Simulation summary

With LDA, we obtain for cubic perovskite BaTiO3 (+0.5% uniaxial strain along [110]) a theoretical smallest direct gap of 1.812 eV. In the lab, unstrained BaTiO3 (Pm-3m) shows a band gap of 3.41 eV (thermal gap from high-temperature equilibrium conductivity (above 600 C), conductivity minimum vs PO2).
Calculations on monoclinic Rb2NaAgTi2O6 [C2] with HSE03 yield a theoretical smallest direct gap of 3.754 eV.
Calculations on orthorhombic Zn4SSeTe2 [Amm2] with PBEsol+U yield a theoretical smallest direct gap of 0.848 eV.
Calculations on K6Si2O7 [P21/c] (+4.5% biaxial strain in the (100) plane) with HSE03 yield a theoretical smallest direct gap of 4.691 eV.
Calculations on trigonal LaYO3 [P3m1] with HSE06@PBE yield a theoretical smallest direct gap of 6.239 eV.
Calculations on tetragonal CdHgBr4 [P-4m2] (+2% biaxial strain in the (001) plane) with PW91 yield a theoretical smallest direct gap of 1.621 eV.
Calculations on wurtzite ZnO [P63mc] with GLLB-SC yield a theoretical smallest direct gap of 2.386 eV. Experimentally, ZnO (P63mc) has a band gap of 3.44 eV (wurtzite, direct, low temperature).
With HSE06@PBE, we obtain for monoclinic AlNbO4 (+4.5% biaxial strain in the (100) plane, other dimensions held) a theoretical smallest direct gap of 5.557 eV.
Calculations on CsPbBrCl2 perovskite [P4/mmm] (+2.25% uniaxial strain along [001], other dimensions held) with GW (G₀W₀@PBE) yield a theoretical smallest direct gap of 2.739 eV. Measurements on unstrained CsPbBrCl2 (alloy, Pnma) find a band gap of 2.88 eV.
With HSE06@PBE, we obtain for cubic LiAlH4 [P-43m] a theoretical smallest direct gap of 6.516 eV.
Calculations on rhombohedral GaAlO3 [R3c] (+1.2% biaxial strain in the (0001) plane) with PBE0@PBE yield a theoretical smallest direct gap of 6.204 eV. In experiments on GaAlO3 (alloy, R-3c), the band gap is 6.45 eV (film, XPS energy-loss onset).
With HSE03, we obtain for tetragonal Sc2InN3 [I4/mmm] (-0.5% biaxial strain in the (001) plane) a theoretical smallest direct gap of 1.433 eV.
Calculations on hexagonal MoWS2Se2 [P-6m2] (-0.75% biaxial strain in the (0001) plane) with GW (G₀W₀@PBE) (remark: doubtful) yield a theoretical smallest direct gap of 2.342 eV. As measured, MoWS2Se2 (alloy, P63/mmc) has an optical gap of 1.74 eV (nanostructure, UV-Vis absorbance).
With HSE06@PBE, we obtain for orthorhombic GeSiO4 [Cmmm] (-1.5% biaxial strain in the (001) plane) a theoretical smallest direct gap of 5.281 eV.
With PBEsol, we obtain for hexagonal Ba5As3H [P6_3/mcm] a theoretical smallest direct gap of 0.424 eV.
Calculations on a sheet of Ge2BiSb3Te8 (+0.75% biaxial strain in its plane) with PBE0@PBE yield a theoretical smallest direct gap of 1.369 eV.
With GLLB-SC, we obtain for a nanosheet of CdPb3O4 (+1.6% biaxial strain in its plane) a theoretical smallest direct gap of 3.301 eV.
Calculations on MgHgZnTe3 [Imm2] with PBEsol+U yield a theoretical smallest direct gap of 0.735 eV.
With WC, we obtain for AlInGa2O6 [R3] a theoretical smallest direct gap of 2.814 eV.
With HSE06@PBE, we obtain for LiNbS3 [R-3] (-0.75% uniaxial strain along [1-100]) a theoretical smallest direct gap of 2.074 eV.
Calculations on tetragonal Y3InN4 [I4/mmm] with r2SCAN yield a theoretical smallest direct gap of 1.337 eV.
With revPBE, we obtain for a nanosheet of LuCl3 a theoretical smallest direct gap of 5.559 eV.
Calculations on Cd3ZnS4 [P-43m] (at 3 GPa) with PBEsol0 yield a theoretical smallest direct gap of 2.980 eV.
Calculations on monoclinic CsSrCl3 [Cm] (-1.5% uniaxial strain along [100]) with LDA yield a theoretical smallest direct gap of 4.890 eV.
With revPBE, we obtain for tetragonal Rb3K3Au2O2 [P-4m2] (+2.4% uniaxial strain along [110]) a theoretical smallest direct gap of 0.356 eV.
With B3LYP, we obtain for zinc-blende AlP [F-43m] (-1.6% uniaxial strain along [110]) a theoretical smallest direct gap of 4.627 eV. As measured, unstrained AlP (cubic, F-43m) has a smallest direct gap of 3.6 eV (4.2 K, at Γ point).
Calculations on W3MoO12 [Pmm2] (-3% uniaxial strain along [010]) with HSE06 yield a theoretical smallest direct gap of 1.450 eV.
With GW (G₀W₀@PBEsol), we obtain for orthorhombic InAlPAs [Pmm2] a theoretical smallest direct gap of 1.773 eV.
Calculations on a nanosheet of GeSe (+3% biaxial strain in its plane) with HSE06@PBE yield a theoretical smallest direct gap of 1.801 eV.
Calculations on AgGaTe2 [I-42d] with WC yield a theoretical smallest direct gap of 0.213 eV. Measurements on it find a band gap of 1.32 eV (chalcopyrite, direct).
Calculations on tetragonal ZrHfO4 [P-4m2] with GW (G₀W₀@PBE) yield a theoretical smallest direct gap of 5.923 eV.
With B3LYP, we obtain for tetragonal Y2GeMoS8 [I-4m2] a theoretical smallest direct gap of 1.997 eV.